Simulation summary

AgInF4 in P21/c / r2SCAN + SOC (remark: The undoped crystal's own electrons and holes change the coefficient by 10 μV/K or more up to 10¹⁸ per cm³ at 900 K, and the second set's often at heavier doping and lower temperature too. Those values hang on the gap, and on giving electrons and holes the same relaxation time. r2SCAN usually makes a gap too narrow. HSE06 gives these bands a gap of 2.61 eV; The holes are so heavy that they may hop rather than move in bands, which the calculation assumes) / intrinsic Seebeck coefficient at 900 K -608 uV/K
Sc4GeTe3 in Cmmm / r²SCAN / high-frequency edge of the phonon DOS 236 1/cm / mean phonon frequency 149 1/cm / Θ_D from the first moment of the phonon DOS 285 K / maximum phonon gap width Δω_max 0 1/cm / zero-point energy 27.6 meV per atom / specific heat capacity at constant volume c_V (T = 298 K) 0.299 kJ/(kg K)
FeF2 in Pbcn / r2SCAN+U (remark: has imaginary modes; without LO-TO splitting) / highest optical phonon frequency at Γ 499 1/cm; vs experimental value: FeF2 (P42/mnm): highest zone-centre phonon 494 cm⁻¹ (Raman)
cubic K2LiAlF6 in Fm-3m, holes / HSE06 + SOC / highest power factor normalised by the relaxation time at 300 K 32 ×10¹⁰ W/(m K² s) / highest power factor normalised by the relaxation time at 600 K 41 ×10¹⁰ W/(m K² s) / highest power factor normalised by the relaxation time at 900 K 42 ×10¹⁰ W/(m K² s)
Ca3RuO6 in R-3, at 300 K / r²SCAN (remark: metallic, and in good metals electrons carry most of the heat; the lattice part leaves out scattering by electrons, so may be too high) / lattice component of thermal conductivity (κ_l) 6.4 W/(m·K) / lattice thermal conductivity without isotope scattering 6.5 W/(m·K) / lattice thermal conductivity including grain-boundary scattering (100 nm grains) 4.1 W/(m·K) / lattice component of thermal diffusivity 2.7 mm²/s / heat capacity at constant volume (C_v) 2.42 MJ/(m³ K) / anharmonic linewidth/frequency (heat-capacity-weighted, %) 1.8
BiNiTaO6 (bismuth nickel tantalum oxide) in P42nm / r2SCAN+U and HSE06 / band center of the strongest IR absorption 344 1/cm / intensity of the strongest IR band 3097 km/mol / total IR intensity 10160 km/mol / highest longitudinal-optic (LO) polar mode frequency 787 1/cm
Cu2ZrTe2Se in C2/m / r2SCAN + SOC (remark: The undoped crystal's own electrons and holes change the coefficient by 10 μV/K or more up to 10¹⁸ per cm³ at 300 K, up to 10¹⁹ at 600 K and up to 10²⁰ at 900 K, and the second set's often at heavier doping and lower temperature too. Those values hang on the gap, and on giving electrons and holes the same relaxation time. r2SCAN usually makes a gap too narrow. HSE06 gives these bands a gap of 0.60 eV) / n_i at 300 K 1.7e+17 cm^-3 / n_i at 600 K 5.1e+18 cm^-3 / n_i at 900 K 2.2e+19 cm^-3
Zn2NF (zinc nitride fluoride) in Pna21, p-type conduction / HSE06 + SOC / Seebeck coefficient (1e+18 cm⁻³ doping, 900 K) 817 uV/K / Seebeck coefficient (1e+19 cm⁻³ doping, 900 K) 618 uV/K / Seebeck coefficient (1e+20 cm⁻³ doping, 900 K) 420 uV/K / Seebeck coefficient (1e+21 cm⁻³ doping, 900 K) 221 uV/K